r²SCAN gives rhombohedral Mg8Pt6Sc in R-3 an a-axis length of 7.700 Å, a lattice constant c of 16.31 Å, a ρ of 8.386 g/cm3, an average nearest-neighbour interatomic distance of 2.687 Å and a shortest interatomic contact of 2.685 Å.
r²SCAN+D3(BJ) gives a neutral Mo vacancy (site 1 of 4) in Mo4S3Se3Te2 in Cm (24-atom cell) a mean outward displacement of first-shell atoms from the defect site of 0.064 Å and a largest atomic shift in the host crystal of 0.435 Å.
GGA-PBEsol predicts that hexagonal AgAl3CuSc in P63/mmc has a DOS near E_F (about ±0.4 eV) of 0.316 states/eV per atom.
r²SCAN+rVV10 gives orthorhombic Al2NiSc in Cmcm a mean atomic volume of 15.7 Å^3/atom.
HSE gives a monoclinic Cd2CuGaS4(010) slab in Cm (film 7.8 angstroms in thickness) a computed smallest direct gap of 2.107 eV.
GGA-PBEsol predicts that Mg2Al3GaO8 in Cm has an average high-frequency dielectric constant of 3.343 and a long-wavelength index of refraction (isotropic average) of 1.828.
HSE06+D3 gives monoclinic S2Sb in C2/m a computed smallest direct gap of 2.250 eV.
HSE gives a monoclinic Ni3Pd(010) slab in C2/m (film 3.9 angstroms in thickness) a computed bandgap of 0.00 eV.
r²SCAN predicts that an orthorhombic AuSn(100) slab in Pnma (film 13.0 angstroms in thickness) has a work function φ of 4.49 eV.
HSE gives monoclinic Au4Mn2Pd3 in C2/m (remark: not the ground state) a DOS near E_F (about ±0.4 eV) of 0.285 states/eV per atom, a spin polarisation near the Fermi level of -10.90 % and a largest atomic spin magnetic moment of 4.543 μB.
r²SCAN predicts that tetragonal Au2CrPd in P4/mmm has a C13 of 136.3 GPa, a C33 of 183.4 GPa, a C44 of 71.15 GPa, a largest atomic spin magnetic moment of 3.892 μB, an isotropic Poisson ratio (VRH) of 0.369 and a longitudinal acoustic velocity (polycrystalline average) of 3.811 km/s.
HSE gives monoclinic ordered AlP0.625As0.375 in Pm a computed bandgap of 2.02 eV.
vdW-DF-cx predicts that an orthorhombic Al4Au3Ca2Si2(110) slab in Cmmm (film 4.1 angstroms in thickness) has a work function φ of 3.71 eV.
AM05 predicts that Ti4TaV3C4 in R3m has a DOS near E_F (about ±0.4 eV) of 0.836 states/eV per atom.
Measurements on bulk BiKSe2 (alloy, Fm-3m) find a band gap of 0.84 eV (diffuse reflectance). GW (G0W0@r²SCAN) predicts that a rhombohedral BiKSe2(11-20) slab in R3m (film 4.2 angstroms in thickness) has a computed smallest direct gap of 4.215 eV.
HSE predicts that an orthorhombic BrCs2I3Pb(010) slab in Immm (film 9.3 angstroms in thickness) has a computed bandgap of 2.90 eV.
WC predicts that a (10-11) film of Na2Li2PbSb2 (about 8 Å thick (on the ordered crystal's own axes), with Cu for the outermost Li) has an ionization potential of 3.74 eV.
GGA-PBEsol gives Sb substituting for Ge in Na2In2GeSe6 in Cc (1 in 4) an energy of substitution of 1.27 eV.
GGA-PBEsol predicts that a (100)-oriented slab of F2HTl (~9 Å thick, indexed on the ordered crystal's axes) has a computed smallest direct gap of 3.531 eV.
GGA-PBEsol predicts that a La dopant on a Ba site in tetragonal BaBr5CsLi2 in P4/mmm (1 in every 4 substituted) has a total spin moment per cell of 1 μB and a largest atomic spin magnetic moment of 0.414 μB.
TM gives a tetragonal MgPt2Sc2(100) slab in P4/mbm (film 7.5 angstroms in thickness) a work function φ of 3.56 eV.
rVV10 predicts that W2MoVS8 in Imm2 (remark: doubtful) has a DOS near E_F (about ±0.4 eV) of 0.297 states/eV per atom.
HSE predicts that a monoclinic InMoO4(001) slab in P21/c (film 3.6 angstroms in thickness) has an ionization potential of 6.18 eV.
r²SCAN gives wolframite InTaO4 in P2/c a formation enthalpy of -2.66 eV atom⁻¹.